Computed values

According to PET-OMat-S (machine-learned potential), HfMoP2 in Imm2 (-1.2% uniaxial strain along [100]) has an atomic volume of 16.1 Å³ per atom.
At the LDA level, rhombohedral barium titanate shows an atomic volume of 12.4 Å³ per atom. In the lab, it shows a volume of 12.83 Å³/atom (diffraction).
At the r²SCAN level, Cd2V2O7 (cadmium pyrovanadate) in C2/m (-1.2% (001) biaxial strain) shows an atomic volume of 14.1 Å³ per atom. Experimentally, unstrained Cd2V2O7 (P-1) has a volume of 12.79 Å³/atom (296 K, diffraction).
According to PBEsol, rock-salt gadolinium monosulfide (+1.5% (11-20) biaxial strain) has an atomic volume of 21.4 Å³ per atom.
At the PBE level, B2 YZn in Pm-3m shows an atomic volume of 22.8 Å³ per atom. Measurements on it find a volume of 22.90 Å³/atom (diffraction).
According to PBEsol, W3MoO12 in P4/mmm (uniaxial [001] strain of -1%) has an atomic volume of 13.6 Å³ per atom.
According to PBE, HfVO4 in I-4m2 has an atomic volume of 12.6 Å³ per atom.
At the SevenNet-l3i5 (machine-learned potential) level, In2GaAlO6 in R3 shows an atomic volume of 11.0 Å³ per atom.
At the PBEsol level, CaTiS3 (calcium titanium sulfide) in P4mm shows an atomic volume of 22.3 Å³ per atom.
According to PBEsol, titanium dioxide-B (uniaxial [010] strain of -1%) has an atomic volume of 11.8 Å³ per atom. When unstrained TiO2 (P42/mnm) is measured, the volume is 10.41 Å³/atom (diffraction).
At the optB88-vdW level, rock-salt tin telluride shows an atomic volume of 33.0 Å³ per atom. When it is measured, the volume is 31.55 Å³/atom (diffraction).
According to PBEsol, CuMg4P3 in P-6m2 (at 1 GPa) has an atomic volume of 18.2 Å³ per atom.
At the r²SCAN level, NiCu2Zn in P4/mmm (+2% (001) biaxial strain) shows an atomic volume of 11.7 Å³ per atom. Experiment gives unstrained NiCu2Zn (P4/mmm) a volume of 12.01 Å³/atom (diffraction).
According to PBEsol, BaSrTi2O6 (BST50) in Pm (+0.8% (100) biaxial strain) has an atomic volume of 12.4 Å³ per atom.
At the PBE level, InGaSb2N4 in R3m shows an atomic volume of 16.2 Å³ per atom.
According to LAK, V2CP MAX phase has an atomic volume of 11.2 Å³ per atom.